DFT-HSE06 predicts that LaZn4In (Cmmm) (on the lattice of LaCu4In) has a calculated bandgap of 0.00 eV. DFT-PBEsol predicts that trigonal Ba3OS2 (P-3m1) has a lowest optical-branch frequency at the BZ center (negative for an imaginary mode) of 53.96 cm⁻¹, an average high-frequency dielectric constant of 4.990, a n_∞ (orientational average) of 2.234 and a refractive index difference n_e − n_o of 0.013. DFT-HSE06 predicts that orthorhombic OsCu5 (Cmmm) (fixed OsPt5 cell) has a calculated bandgap of 0.00 eV. DFT-PBEsol predicts that tetragonal V4CoZn (P4/mmm) (remark: without LO-TO splitting) has a top zone-centre optical mode of 300 cm⁻¹. DFT-PBEsol gives trigonal WSiGe (P3212) (remark: without LO-TO splitting) a top zone-centre optical mode of 359 cm⁻¹. BLYP predicts that orthorhombic VW2CN2 (Amm2) has a near-Fermi-level density of states (DOS, window half-width ≈ 0.2 eV) of 0.358 states/eV per atom. DFT-r2SCAN gives β-TeO3 an a-axis length of 4.936 Å, a c of 13.06 Å, a crystal density of 6.349 g/cm^3, a mean NN distance of 1.914 Å, a distance from oxygen to the closest atom in its first coordination shell of 1.914 Å and a first-shell O bond distance (max.) of 1.914 Å. Experimentally, TeO3 (R-3c) has a = 4.9, c = 13.02 Å (powder X-ray diffraction) and a density of 5.07 g/cm³. vdW-DF-cx gives rhombohedral Si2Se3 (R-3m) (remark: doubtful: it includes the strain energy of another functional's geometry) a formation enthalpy of -0.24 eV/atom. WC predicts that orthorhombic VCr3W2 (Amm2) has a calculated bandgap of 0.00 eV. DFT-r2SCAN predicts that triclinic Na2TlBiI3Br3 (P1) has a formation enthalpy of -1.21 eV/atom. r2SCAN+D3(BJ) predicts that cubic BaRaCaSeO6 (F-43m) has a CBM effective mass of 0.51 m₀. DFT-PBEsol gives rhombohedral YCd2SbO6 (R3) a direction-averaged hole mass m_h (harmonic mean) of 2.816 m₀, a shear modulus (VRH average) of 65.14 GPa, a polycrystalline Young's modulus (Hill) of 171.4 GPa, an elastic modulus C11 of 270.9 GPa and an elastic modulus C12 of 135.6 GPa. DFT-r2SCAN gives monoclinic Ta2HfSnSe8 (C2/m) (remark: doubtful: it includes the strain energy of another functional's geometry) a formation enthalpy of -0.91 eV/atom. DFT-HSE06 gives B1 AlN ((001) plane strained biaxially by -1.2%) a calculated min. direct gap of 7.421 eV. When AlN (F-43m) is measured, the smallest direct gap is 5.93 eV (film, spectroscopic ellipsometry). GW (G₀W₀@PBEsol) gives rhombohedral CaMgTl2Cl6 (R-3) a calculated bandgap of 6.12 eV. PET-OMat-S (machine-learned potential) gives half-Heusler HfPdSn ((111) plane strained biaxially by -1.2%) a cell volume per atom of 21.1 Å³/atom. Measurements on unstrained HfPdSn (F-43m) find a volume of 20.83 Å³/atom (diffraction).